Calculated properties

* Y2PdGe (Fm-3m): r2SCAN+rVV10 V/N 21.8 Å^3/atom
* ZrMnFe (Cmcm): DFT-r2SCAN V/N 15.7 Å^3/atom
* TaNiSi (Pnma, no. 62): DFT-r2SCAN V/N 13.2 Å^3/atom
* skutterudite rhodium triantimonide: r2SCAN+rVV10 V/N 25.0 Å^3/atom [lab value: volume 24.59 Å³/atom (diffraction)]
* HeSr₃Al₂O₆ (I4/mmm, no. 139): DFT-r2SCAN V/N 12.0 Å^3/atom
* CaYRuH6 (F-43m): DFT-r2SCAN V/N 10.1 Å^3/atom
* Sr15ZnIn16O40 (P1): r2SCANh V/N 15.3 Å^3/atom
* PrNiB₄ (I4/mmm, no. 139): DFT-r2SCAN V/N 10.7 Å^3/atom
* HgSi₂₉N₄₀ (Pm, no. 6): DFT-r2SCAN V/N 10.6 Å^3/atom
* LiZrGa2 (P4/mmm): DFT-r2SCAN V/N 16.7 Å^3/atom
* Ba2NdAlO5 (P21): r2SCAN+rVV10 V/N 16.5 Å^3/atom
* Na₂S₂O₇ (sodium pyrosulfate) (P1̄, no. 2): DFT-r2SCAN V/N 12.7 Å^3/atom [lab value: volume 12.47 Å³/atom (diffraction)]
* Mg3UN4 (P2/c): DFT-HSE06 V/N 11.5 Å^3/atom
* Al₂V₂O₇ (C2/c, no. 15): r2SCAN+U V/N 11.4 Å^3/atom
* Al₃Hf₁₆N₁₂Br (P6₃/mmc, no. 194), ISPIN = 1: DFT-r2SCAN V/N 13.7 Å^3/atom
* YRhCd₂ (Cmcm, no. 63): DFT-r2SCAN V/N 21.1 Å^3/atom
* ThCu5Al7 (Imm2): DFT-r2SCAN V/N 15.1 Å^3/atom
* UNi₄Cu (F4̄3m, no. 216): DFT-r2SCAN V/N 13.0 Å^3/atom
* HfZr₃N₄ (Pm3̄m, no. 221): r2SCAN+rVV10 V/N 11.9 Å^3/atom
* Al2Sn2O7 (C2/c): DFT-r2SCAN V/N 12.9 Å^3/atom
* Zr2Ti2C3 (C2/m): DFT-r2SCAN V/N 13.4 Å^3/atom
* rock-salt YP (Fm-3m): r2SCAN+rVV10 V/N 22.7 Å^3/atom [lab value: volume 22.57 Å³/atom (diffraction)]
* Ga2AlTe3 (C2/m): r2SCAN+rVV10 V/N 31.0 Å^3/atom
* Fe5Ga3Si2 (Cmcm): DFT-r2SCAN V/N 13.2 Å^3/atom
* Zr2Nb2Rh (I4/mmm): DFT-r2SCAN V/N 18.7 Å^3/atom
* PtGaSn (F-43m): r2SCAN+rVV10 V/N 19.8 Å^3/atom
* BaAg2SiS4 (I222): r2SCAN+rVV10 V/N 22.6 Å^3/atom
* KNa₅P₂ (Immm, no. 71): r2SCAN+rVV10 V/N 28.6 Å^3/atom
* orthorhombic perovskite scandium chromite: r2SCAN+U+rVV10 V/N 9.9 Å^3/atom
* Mo₆RuGa (Pm3̄, no. 200): DFT-r2SCAN V/N 15.2 Å^3/atom
* Pb8Ge7RuF48 (P-1): PBE0 V/N 16.1 Å^3/atom
* UV₂O₆ (P1̄, no. 2): r2SCAN+U V/N 11.5 Å^3/atom